First-principles data

compound  space group  case  functional  remark  result  measured
ReMoO₆  P4/mmm  -  CHGNet 0.3.0 (machine-learned potential)  -  V/N 14.0 Å³/atom  -
zincblende BP  F4̄3m  (001) plane strained biaxially by +3%, remaining dimensions unchanged  GFN1-xTB (tight binding)  -  lowest zone-center optical phonon frequency (negative if imaginary) 731.8 cm^-1  -
HgGaSe₂Br  P2/m  -  DFT-PBEsol  -  V/N 27.1 Å³/atom  -
S  P3₁21  -  PBE+D3(BJ)  -  lowest zone-center optical phonon frequency (negative if imaginary) 126.5 cm^-1  -
gamma-Ag₃SI  -  -  DFT-r2SCAN  -  E_form -0.22 eV atom⁻¹  -
Ba₂TaSnO₆  P4/mmm  -  SevenNet-l3i5 (machine-learned potential)  without LO-TO splitting  highest-frequency Γ mode without LO–TO splitting 637 cm^-1  -
Ge₂Ga₂Te₅  P3̄m1  -  DFT-PBE  -  electronic density of states near the Fermi level (within about 0.2 eV) 0.425 states/eV per atom  -
Hg₄ZnSeTe₄  I4̄  -  DFT-PBEsol  without LO-TO splitting  highest-frequency Γ mode without LO–TO splitting 195 cm^-1  -
LiHg₃O₂  R3̄m  -  r2SCAN+rVV10  -  V/N 19.4 Å³/atom  -
CoRu₃Si₄  Pm  at the lattice parameters of CoNi₃Si₄  DFT-PBE  -  electronic density of states near the Fermi level (within about 0.2 eV) 0.641 states/eV per atom  -
Zn₆SeS₂Te₃  P31m  +0.8% biaxial strain parallel to (0001)  DFT-r2SCAN  -  calculated lowest direct bandgap 0.868 eV  -
KBiS₂  R3̄m  -  DFT (LDA)  -  E_form -0.92 eV atom⁻¹  -
Mn₂CoPdNi₄  Pmmm  -  DFT-PBEsol  -  electronic density of states near the Fermi level (within about 0.2 eV) 1.128 states/eV per atom; spin polarization around the Fermi energy 16.73 %; largest local spin magnetic moment μ_spin 3.016 μ_B  -
SnSi₄C₃Ge₂  P3m1  -  DFT (LDA)  -  E_form 0.10 eV atom⁻¹  -
MoSeTe  P3m1  +4.5% shear strain between [11-20] and [0001]  DFT (LDA)  doubtful: the gap is so narrow that the bands may be crossed or inverted  calculated lowest direct bandgap 0.827 eV  -
fcc Sc  -  -  DFT-PBEsol  -  electronic density of states near the Fermi level (within about 0.2 eV) 1.840 states/eV per atom; average v_F 2.679 10⁵ m/s; G_VRH 25.09 GPa; VRH-averaged elastic modulus E 65.19 GPa; elastic stiffness c11 74.17 GPa; elastic stiffness c12 44.04 GPa  Sc (hexagonal, P63/mmc): Young's modulus = 74.4 GPa; Sc (α, close-packed hexagonal, P63/mmc): shear modulus = 29.1 GPa (300 K)
Ba4PbSn5O15  P4/mmm  -  PBE0@PBE  -  calculated lowest direct bandgap 3.762 eV  -
PbCd2S3  Cc  -3.6% uniaxial strain along [010]  RPBE  -  conduction-band effective mass 0.62 m_0  -
Y₆ScGaN₈  P2/m  -1.2% biaxial strain parallel to (001)  DFT-PBEsol  -  longest N bond length in the first coordination shell 2.419 Å; strain component in the direction normal to (001) 0.637 %  -
Fe₄OF₇  Pc  -  PBE+U  -  largest local spin magnetic moment μ_spin 4.310 μ_B  -
vacancy-ordered double perovskite Cs₂SnCl₆  -  -  DFT-PBE  -  V/N 34.4 Å³/atom  volume = 30.78 Å³/atom (diffraction)
La₃AgGeS₇  P6₃  -1% biaxial strain parallel to (0001)  DFT-r2SCAN  -  reciprocal of the direction-averaged inverse hole effective mass 1.059 m_0; strain energy E_s 1.612 meV atom⁻¹; ⟨σ_∥⟩ (tension positive) -1.035 GPa  -
RbTaO3  Amm2  on the lattice of KTaO3  DFT-PBE  -  calculated lowest direct bandgap 2.635 eV  -
NbMoPt4Si6  Pm  -1.5% uniaxial strain along [010]  DFT-PBEsol  -  longest Si bond length in the first coordination shell 2.713 Å; mean lateral strain ε_lat 0.515 %  -
Fe₃Co₃Pd₂Ni₄  Cm  +3.6% strain applied along the [100] axis  DFT-PBEsol  -  V/N 11.6 Å³/atom  -
W₂NbReS₈  P3m1  -  DFT-PBEsol  -  calculated energy gap 0.00 eV  -
Pb2NiWO6  Fm-3m  +2% uniaxial strain along [001]  DFT-HSE06  -  calculated energy gap 3.45 eV  -
Hf₂ZrTaO₈  Amm2  -3% strain applied along the [010] axis  PET-OMat-S (machine-learned potential)  -  V/N 11.0 Å³/atom  -
KSrCO3F  P-6m2  -  DFT-r2SCAN  doubtful  reciprocal of the direction-averaged inverse hole effective mass 1.988 m_0  -
cubic perovskite KMgF₃  Pm3̄m  -  r2SCAN+D4  doubtful  reciprocal of the direction-averaged inverse hole effective mass 2.494 m_0  -
SiSn  F4̄3m  -  optB88-vdW  -  V/N 28.2 Å³/atom  -
In₃AlAs₃Bi  R3m  -  DFT-PBEsol  -  ρ_calc 5.753 g/cc; average distance from each atom to its closest neighbor 2.632 Å; a-axis lattice constant 4.324 Å; lattice constant c 43.05 Å; average Bi-site bond length (4 nearest neighbors) 2.793 Å  -